First-principles data

compound, space group, system, measured, theory, result
Mo4Te5S3, Cm, -, -, hybrid DFT (HSE06), calculated lowest direct bandgap 1.396 eV
monoclinic Hf2Nb2C3, C2/m, -, -, PET-MAD-S 1.6 (machine-learned potential), enthalpy of formation -0.90 eV atom⁻¹
VTaO4, P2/c, -, -, hybrid DFT (HSE06), enthalpy of formation -2.91 eV atom⁻¹
trigonal AlInN2, P3m1, -, -, LAK, CBM effective mass 0.19 m_e
orthorhombic MgY5Mn3Ni3, Imm2, -, -, MACE-MPA-0 (machine-learned potential), average volume per atom 20.3 Å3/atom
orthorhombic Na2SO4, Cmcm, -, volume = 12.57 Å³/atom (diffraction), AM05, average volume per atom 12.7 Å3/atom
YPd2Bi, Pm-3m, -, -, SevenNet-0 (machine-learned potential), enthalpy of formation -0.62 eV atom⁻¹
orthorhombic C2Cl4N3As, Cmcm, keeping the C2Cl4N3P lattice, -, HSE06+D3(BJ), calculated lowest direct bandgap 4.198 eV